DFT results

SrMg5P4 in P-3m1 by r²SCAN+rVV10 → K$_{0}$ 63 GPa
ScCo2Sn in Fm-3m by r2SCAN meta-GGA → K$_{0}$ 127 GPa
GaHf$_{2}$Si in Amm2 by r2SCAN meta-GGA → K$_{0}$ 146 GPa
delta′-Ti$_{2}$N in I4$_{1}$/amd by r2SCAN meta-GGA → K$_{0}$ 193 GPa
Ag$_{3}$PTe$_{4}$ in Pmn2$_{1}$ by r²SCAN+rVV10 → K$_{0}$ 41 GPa
CuGdO$_{2}$ in R$\bar{3}$m by r²SCAN+U+rVV10 → K$_{0}$ 124 GPa
AgBaSF in P4/nmm by r2SCAN meta-GGA → K$_{0}$ 58 GPa
B3 BeS by r2SCAN meta-GGA → K$_{0}$ 97 GPa [observed: bulk modulus 105 GPa]
GaTaCo$_{2}$ in Fm$\bar{3}$m by r2SCAN meta-GGA → K$_{0}$ 219 GPa
ordered Hf$_{0.5}$Zr$_{1.5}$Se$_{3}$ in C2/m by r²SCAN+rVV10 → K$_{0}$ 75 GPa
La4Ni3Zn in Pmm2 by r2SCAN meta-GGA → K$_{0}$ 50 GPa
Ge4Sb2Te7 in R-3m by r²SCAN+rVV10 → K$_{0}$ 40 GPa
AlCuHo in P$\bar{6}$2m by r2SCAN meta-GGA → K$_{0}$ 92 GPa
AlCo$_{4}$Mn$_{3}$ in Im$\bar{3}$m by r2SCAN meta-GGA → K$_{0}$ 202 GPa
YCu3Cr4O12 in Im-3 by r²SCAN+U → K$_{0}$ 235 GPa
Ag$_{2}$BaCl$_{6}$ in Immm by r²SCAN+rVV10 → K$_{0}$ 40 GPa
Al$_{2}$Ba$_{3}$N$_{4}$ in Pnna by r2SCAN meta-GGA → K$_{0}$ 84 GPa
Al$_{2}$InP$_{3}$ in Cc by r2SCAN meta-GGA → K$_{0}$ 83 GPa
Ba$_{2}$P$_{7}$I in P2$_{1}$/m by r2SCAN meta-GGA → K$_{0}$ 29 GPa
SnRu in P2$_{1}$3 by r2SCAN meta-GGA → K$_{0}$ 169 GPa
AlZn$_{2}$Zr$_{2}$ in P4/mbm by r2SCAN meta-GGA → K$_{0}$ 116 GPa
V$_{5}$P$_{2}$N in Pbam by DFT-LDA → K$_{0}$ 254 GPa
Al$_{5}$Ag$_{2}$ in R$\bar{3}$m by r2SCAN meta-GGA → K$_{0}$ 98 GPa
YThCo4B4 in P4/mmm by r2SCAN meta-GGA → K$_{0}$ 166 GPa